DFT results

vdW-DF-cx predicts that Ac1 I1 Tl1 (P-3m1) has a crystal density of 7.94 g/cm^3.

r²SCAN+rVV10 gives a neutral Cl vacancy in TlInCl2 (Fm-3m) (Cl-rich) a formation energy of 3.09 eV.

DFT (PBE) gives the (001) surface of KMo2P2 (I4/mmm) a surface energy per unit area of 0.29 J/m².

In the lab, Y2Ti2O7 (Fd-3m) shows a volume of 11.70 Å³/atom (293 K, diffraction). r2SCAN meta-GGA gives pyrochlore yttrium dititanate (Fd-3m) a volume of 11.7 Å³/atom.

r2SCAN meta-GGA gives B1 Pb2 Zr2 (P-3m1) a ΔEf of -0.32 eV/atom.

r2SCAN meta-GGA gives Mg1 Ni1 Tb1 (Cmcm) a volume of 21.1 Å³/atom.

r²SCAN+rVV10 predicts that Cu3 K3 S1 Se2 (Pmmn) has a crystal density of 3.78 g/cm^3, an energy above the convex hull of competing phases of 51 meV atom⁻¹ and an E_coh per atom of 3.41 eV/atom.

Our DFT code (PBEsol) gives Ru: the Ru(0001) surface with 1 N, 1 O, 1 Ru and 1 H added, structure 8fece1 a total energy change from the initial state of -0.91 eV.

r²SCAN+rVV10 gives a (110) slab of zinc-blende aluminium phosphide (F-43m) a surface energy per unit area of 1.17 J/m².

DFT (PBE) gives Ga4 Sr1 (I4/mmm) a crystal density of 5.58 g/cm^3, an energy above the convex hull of competing phases of -49 meV atom⁻¹, an E_coh per atom of 2.84 eV/atom and a DOS at EF of 0.24 per eV per atom.

HSE06 hybrid DFT predicts that Cd3 Cl10 Zn2 (R-3m) has a calculated minimum direct energy gap of 3.76 eV.

DD-r²SCANH with spin-orbit coupling gives ZnSc2O4 spinel a calculated band gap of 5.95 eV.

r2SCAN meta-GGA predicts that As4 Cs1 Th3 (R-3m) has a volume of 31.5 Å³/atom.

r2SCAN meta-GGA predicts that a (100) slab of Al4 Ir2 Sr1 (I4/mcm) has a surface energy per unit area of 1.42 J/m².

HSE06 hybrid DFT predicts that dolomite-type barium titanium borate (R-3) has a calculated band gap of 4.24 eV.

r2SCAN meta-GGA predicts that P1 Rh1 Th1 (P-3m1) has a crystal density of 10.28 g/cm^3, an E_coh per atom of 6.38 eV/atom and a DOS at EF of 0.344 per eV per atom.

DFT (PBE) predicts that a (101) slab of dinickel boride (Ni2B) (I4/mcm) (no spin) has an electron work function of 4.87 eV.

B3LYP-D3(BJ) gives GeHMe2(N1CCC1), 110 °C a transition-state (TS) energy for the reaction on oxide of -0.04 eV and a reaction energy ΔE on oxide of -0.50 eV.

VASP (PBEsol with hybrid band edges) predicts that B-doped diamond (C) with a dopant concentration of 10^18.75 cm⁻³, annealed at 575 °C after growth at 900 °C and a hydrogen pressure of 10^−3 bar (remark: hydrogen from H2 or its compound with the anion, whichever gives it the lower chemical potential) has a log10 of the hole concentration in cm⁻³ of 16.36, a common logarithm of the solubility per cubic centimeter of 17.41 and a chemical potential excess over saturation of 0.527 eV.

r2SCAN meta-GGA predicts that Al1 B3 Ca1 O7 (Cmme) has a magnetic moment of 0.00 μB/atom.

Our DFT code (r²SCAN) predicts that ZnTe with 3% MgTe, doped with 10^17.7 cm⁻³ Li, grown at 1000 °C with anion share 0.55 and 10^0 bar of hydrogen, annealed at 450 °C has a chemical potential excess over saturation of -0.941 eV.

r2SCAN meta-GGA gives Br4 Er1 K1 (P2/c) a crystal density of 3.93 g/cm^3 and an energy above the convex hull of competing phases of 21 meV atom⁻¹.

Our DFT code (r²SCAN) predicts that SnSe grown at 700 °C with anion share 1, incorporating 30% SnS and 10^19.1 silver atoms per cm³ has a log10 of the hole concentration in cm⁻³ of 20.41, an acceptor energy level of 0.00102 eV and a chemical potential excess over saturation of -0.222 eV.

r2SCAN meta-GGA gives Nb1 Pt8 Ti1 (P-3m1) a crystal density of 18.39 g/cm^3, an energy above the convex hull of competing phases of 31 meV atom⁻¹, an E_coh per atom of 6.32 eV/atom and a DOS at EF of 0.51 per eV per atom.